DFT results

Within HSE06, monoclinic AgO is found to have a formation energy per atom of 0.10 eV atom⁻¹. Measurements on it find a formation enthalpy of -12 kJ/mol (at 298 K).
ZrNbS₃ [P1] was studied in r2SCAN+rVV10, where its formation energy per atom equals -1.66 eV atom⁻¹.
TlYbZnCl₇ [P1̄] was studied in r2SCAN, where its formation energy per atom equals -1.64 eV atom⁻¹.
Within r2SCAN, YNb₃C₃ [P1] is found to have a formation energy per atom of -0.63 eV atom⁻¹.